Computed values

Calculations on the (100) surface of SrCaGe [P4/nmm] (12.2 Å film) with LAK yield a calculated smallest valence-to-conduction band gap at the same k-point of 0.373 eV. With TPSS, we obtain for calcium replacing yttrium in YVO4 [#63] (with 25% calcium) a calculated largest energy gap near the Fermi level of 3.533 eV and a calculated gap between the highest occupied and lowest unoccupied levels of 0.000 eV. As measured, undoped YVO4 (zircon, I41/amd) has a band gap of 3.8 eV (single crystal, optical absorption and reflectance). With HSE06, we obtain for a (100)-oriented surface of Sc3SnO [#127] (t_film = 12.3 Å) a density of states N(E) averaged over approximately E_F ± 0.2 eV of 0.547 states/eV per atom. Calculations on a neutral magnesium vacancy (14-fold site) in CaMg8Al4 [#12] (pure-element reservoirs, 26-atom supercell) with MACE-MPA-0 (machine-learned potential) yield a formation energy E_f of 0.91 eV. Calculations on titanium replacing indium (site 2 of 5) in In5AlP2As4 [#156] (with 20% titanium) with r2SCAN+D3(BJ) yield a total magnetization of the cell of 1 Bohr magnetons and a maximum local spin moment of 0.863 Bohr magnetons. With r²SCAN, we obtain for silver replacing silicon in wurtzite-stannite Cu2ZnSiSe4 (1 out of 4) a ΔE_sub of 2.05 eV. Calculations on chromium replacing copper in RaCuB2O5 [#5] (1 out of 6) with r2SCAN+rVV10 yield a total magnetization of the cell of 9 Bohr magnetons and a maximum local spin moment of 3.138 Bohr magnetons. With MACE-MPA-0 (machine-learned potential), we obtain for a neutral copper vacancy (next to 4 Ag, 4 Co and 4 Cu) in CoAgCu3 [#107] (pure-element reservoirs, 25-atom supercell) a formation energy E_f of 0.98 eV. With MS-PBEl, we obtain for indium replacing cadmium in ThCd2 [#191] (with 16.7% indium) a density of states N(E) averaged over approximately E_F ± 0.4 eV of 0.716 states/eV per atom. Calculations on a (110)-oriented surface of YSc2Pd3 [#123] (t_film = 7.1 Å) with r2SCAN+D3(BJ) yield a WF of 3.47 eV. Calculations on YHBrI [#187] with HSE06+D3(BJ) yield a calculated largest energy gap near the Fermi level of 3.940 eV and a calculated gap between the highest occupied and lowest unoccupied levels of 3.940 eV. Calculations on lithium replacing palladium (14-fold site) in Sc4IrPd3 [#123] (1 out of 12) with HSE12s yield a density of states N(E) averaged over approximately E_F ± 0.4 eV of 0.491 states/eV per atom. With SevenNet-0 (machine-learned potential), we obtain for a (010)-oriented surface of In2AlNP2 [#44] (t_film = 5.9 Å) a specific surface energy of 0.60 J/m². Calculations on Y3Zn2Al3 [#63] with r2SCAN+D3(BJ)-ATM yield an E_form of -0.51 eV/atom. With HSE06, we obtain for the (110) surface of Ru4Pt3 [I4/mmm] (3.8 Å film) a WF of 5.30 eV. Calculations on a (010)-oriented surface of SrPt2SnAs [#11] (t_film = 8.9 Å) with rMS-RPBEl (remark: doubtful: it includes the strain energy of another functional's geometry) yield a specific surface energy of 0.66 J/m². With HSE06, we obtain for neutral indium on the selenium site (site 2 of 3) in a sheet of In8Te2Se3S3 (32-atom simulation cell) (remark: doubtful: the run may have ended in a false, metastable or unconverged electronic or spin state) a WF of 4.36 eV. With r²SCAN, we obtain for BaSr2CaZr2Ti2O12 [#160] a D_calc of 5.140 g cm⁻³, an average nearest-neighbor distance ⟨d_NN⟩ of 2.108 Å, an a-axis length of 5.703 Å, a unit cell dimension c of 28.31 Å, an average distance between Sr and its 12 nearest neighbours of 2.850 Å and an average distance between Ca and its 12 nearest neighbours of 2.884 Å. With HSE06, we obtain for LiBiF4 [I41/a] an a-axis length of 5.288 Å and a unit cell dimension c of 11.25 Å. Measurements on LiBiF4 (I41/a) find a = 5.301, c = 11.319 Å (diffraction). Calculations on a neutral K interstitial in K2NaAg3C6N6 [P-31m] (54-atom cell, from the pure elements) with AM05 (remark: doubtful: it includes the strain energy of another functional's geometry) yield a formation energy E_f of -1.16 eV. With r²SCAN, we obtain for a (11-20)-oriented surface of CoAl [#156] (t_film = 4.0 Å) an average nearest-neighbor distance ⟨d_NN⟩ of 2.400 Å, a film thickness measured between the outermost atomic centers of 2.933 Å and a closest atom–atom distance of 2.214 Å. Calculations on lithium replacing zinc (next to 2 Pd and 10 Zn) in PdZn8 [#139] (1 out of 24) with WC (remark: doubtful: it includes the strain energy of another functional's geometry) yield a ΔE_sub of -0.59 eV. Calculations on a neutral Y vacancy in YCo2Si2 [I4/mmm] (25-atom cell) with LDA yield a density of states N(E) averaged over approximately E_F ± 0.4 eV of 0.600 states/eV per atom. Calculations on a (110)-oriented surface of TiNi4 [#87] (t_film = 11.9 Å) with r²SCAN yield an average nearest-neighbor distance ⟨d_NN⟩ of 2.431 Å, a film thickness measured between the outermost atomic centers of 10.85 Å and a closest atom–atom distance of 2.393 Å. Calculations on a (100) slab of CrP2 (approx. thickness 7 Å, W instead of the outermost Cr) with r²SCAN yield a WF of 4.60 eV. With LDA+U, we obtain for Co2PdCuO [#123] (remark: doubtful: it includes the strain energy of another functional's geometry) an enthalpy of mixing ΔH_mix from the Pm-3m end members Pd3CuO and Co3CuO of -51.52 meV atom⁻¹. With HSE06+D3, we obtain for a sheet of WMoSSe3 [Pmc21] (1 layer) a calculated smallest valence-to-conduction band gap at the same k-point of 2.168 eV. Calculations on a (010)-oriented surface of Cs2CaCd2S4 [#12] (t_film = 8.4 Å) with HSE12 yield an E_vac − E_VBM of 4.96 eV. Calculations on ScIrCoSn [#216] with r²SCAN yield an atomic volume of 16.0 Å³ per atom. With LDA, we obtain for the (100) surface of Co3Ni8 [C2/m] (11.3 Å film) (remark: doubtful: it includes the strain energy of another functional's geometry) a specific surface energy of 3.48 J/m². With HSE06, we obtain for Li substituting for Mg in MgPt3 [Cmmm] (1 in 8) a density of states N(E) averaged over approximately E_F ± 0.4 eV of 0.545 states/eV per atom. Calculations on vacancy-ordered double perovskite Rb2TiCl6 with vdW-DF yield a polycrystalline longitudinal elastic wave velocity v_l of 3.024 km/s, a S-wave velocity of the polycrystalline material of 1.622 km/s and an elastic-constant Debye temperature T_D of 173.3 K.